| compound | space group | system | functional | remark | result | experiment |
|---|---|---|---|---|---|---|
| NbSbI | P3m1 | - | PBE+D3(BJ) | doubtful | electronic DOS in a window of about ±0.2 eV centered on the Fermi energy 0.869 states/eV per atom | - |
| MgCdZn2Te4 | Cm | - | GLLB-SC | - | harmonic mean of the directional hole effective masses 0.309 m_0 | - |
| TaNb2AsO10 | Pm | at 4 GPa | r²SCAN | - | lattice parameter a 3.863 Å; lattice parameter b 3.738 Å; unit cell dimension c 12.60 Å; ρ 5.494 g/cm^3; mean nearest-neighbor separation 1.827 Å; smallest first-neighbour distance of tantalum 1.867 Å | - |
| Nb2WMoSe8 | Pmm2 | - | r2SCAN+D3(BJ) | - | lattice parameter a 3.378 Å; lattice parameter b 12.87 Å; unit cell dimension c 5.855 Å; ρ 7.160 g/cm^3; mean nearest-neighbor separation 2.544 Å; smallest first-neighbour distance of selenium 2.525 Å | - |
| HfSiTe | - | two-dimensional crystal, +1% biaxial strain in its plane | PBEsol | - | energy relative to the unstrained structure 2.661 meV atom⁻¹; avg. in-plane σ2D (tension > 0) 2.031 N/m | - |
| cubic perovskite CsCdBr3 | Pm-3m | - | PBEsol | - | K0 29 GPa | - |
| Sn2GeSiO8 | Pm | +1.5% biaxial strain in the (001) plane | revTPSS | - | average electron effective mass 0.22 m_0 | - |
| SnSi3CGe3 | Cm | +3% biaxial strain in the (001) plane, other dimensions held | PBEsol | - | mean nearest-neighbor separation 2.222 Å; smallest first-neighbour distance of silicon 1.925 Å; maximum first-shell Si–neighbour separation r_max 2.427 Å | - |
| α-Ag3VO4 | - | -2.25% biaxial strain in the (001) plane | PBEsol | doubtful | static dielectric constant 12.2 | unstrained Ag3VO4 (C2/c): static permittivity = 13 (polycrystal, 92% dense, 298 K, AC impedance spectroscopy) |
| AlCdInO4 | R3m | - | PBEsol | - | average electron effective mass 0.22 m_0 | - |
| SnZnO2 | R3m | - | MACE-MPA-0 (machine-learned potential) | - | frequency of the lowest Γ-point optical mode (negative values denote imaginary frequencies) 45.99 cm^-1 | - |
| MgZn4CdO6 | P3m1 | +0.8% biaxial strain in the (0001) plane | PBE | - | energy relative to the unstrained structure 0.900 meV atom⁻¹; average in-plane stress (tensile positive) 1.409 GPa | - |
| Zn8Se7Te | R3m | -0.75% uniaxial strain along [0001] | PET-OMat-S (machine-learned potential) | - | energy relative to the unstrained structure 0.368 meV atom⁻¹; σ (uniaxial, tension positive) -0.658 GPa | - |
| osbornite (TiN) | - | - | PBEsol | - | lattice parameter a 4.204 Å; ρ 5.531 g/cm^3; mean nearest-neighbor separation 2.102 Å; smallest first-neighbour distance of nitrogen 2.102 Å; maximum first-shell N–neighbour separation r_max 2.102 Å | a = 4.246 Å (cubic, 298 K), density = 5.44 g/cm³ (cubic, theoretical (X-ray) density) |
| TiSSe | - | two-dimensional crystal | PBEsol | - | electronic DOS in a window of about ±0.2 eV centered on the Fermi energy 0.251 states/eV per atom | - |
| Li2TaNbO6 | C2 | - | LDA | - | frequency of the lowest Γ-point optical mode (negative values denote imaginary frequencies) 64.99 cm^-1 | - |
| WSi2 | P6/mmm | - | r²SCAN | - | volume per atom 13.7 Å3/atom | WSi2 (I4/mmm): volume = 13.48 Å³/atom (diffraction) |
| hexagonal diamond Si | P63/mmc | -2.25% biaxial strain in the (0001) plane | PBEsol | - | perpendicular strain ε⊥ along the (0001) normal 0.893 % | - |
| WRe3 | P4/mmm | - | PBEsol | - | computed VBM–CBM gap 0.00 eV | - |
| SrNi2Ge2 | I4/mmm | +2% uniaxial strain along [001] | PBE | - | lattice parameter a 4.177 Å; unit cell dimension c 10.55 Å; ρ 6.316 g/cm^3; mean nearest-neighbor separation 2.566 Å; smallest first-neighbour distance of strontium 3.312 Å; maximum first-shell Sr–neighbour separation r_max 3.779 Å | unstrained SrNi2Ge2 (ThCr2Si2 type, I4/mmm): a = 4.178, c = 10.252 Å (polycrystal, powder X-ray diffraction) |
| Fe14CoNi | Cmmm | - | MACE-MPA-0 (machine-learned potential) | - | formation energy per atom 0.01 eV per atom | - |
| tetragonal ZrO2 | - | - | PBEsol | - | frequency of the lowest Γ-point optical mode (negative values denote imaginary frequencies) 117.4 cm^-1; mean electronic dielectric constant ε∞ 5.594; long-wavelength index of refraction (isotropic average) 2.365; optical birefringence (extraordinary minus ordinary) -0.128 | electronic permittivity = 4.9 (tetragonal, orientation average); ZrO2 (baddeleyite, P21/c): size of the birefringence = 0.07 (single crystal, at 589 nm); ZrO2 (tetragonal, P42/nmc): refractive index = 2.05 (film, visible region, approximate) |
| InGaN2 | P-4m2 | - | vdW-DF-C09 | doubtful: it includes the strain energy of another functional's geometry | total energy with respect to the R3m-ordered phase -27.85 meV atom⁻¹ | - |
| Mg4GeSiO8 | C2/m | on the lattice of Mg4SnSiO8 | PBE | without LO-TO splitting | highest Γ-point phonon frequency 671 cm^-1 | - |
| PbSnO2 | - | two-dimensional crystal | PBEsol | doubtful | VBM depth below vacuum 5.00 eV | - |
| B2 NiAl | - | - | LDA | - | volume per atom 11.4 Å3/atom | volume = 11.96 Å³/atom (diffraction) |
| melilite-type Sr2MgGe2O7 | - | +1% uniaxial strain along [001], other dimensions held | r²SCAN | doubtful | harmonic mean of the directional hole effective masses 6.295 m_0 | - |
| TaMoCo3Ni3 | Pm | - | EAM (force field) | - | volume per atom 12.1 Å3/atom | - |
| inverse perovskite La3InN | - | - | PBE | - | formation energy per atom -0.89 eV per atom | - |
| Fe3Cu5 | Pmm2 | - | MACE-MPA-0 (machine-learned potential) | without LO-TO splitting | highest Γ-point phonon frequency 239 cm^-1 | - |
| K2PtC2 | P-3m1 | -1% biaxial strain in the (0001) plane | PBE | - | volume per atom 23.9 Å3/atom | - |
| fluorite-type PtSn2 | Fm-3m | -2.4% biaxial strain in the (001) plane, other dimensions held | PBE | - | electronic DOS in a window of about ±0.2 eV centered on the Fermi energy 0.345 states/eV per atom; average electron speed at the Fermi level 8.835 10⁵ m/s; average in-plane stress (tensile positive) -5.253 GPa | - |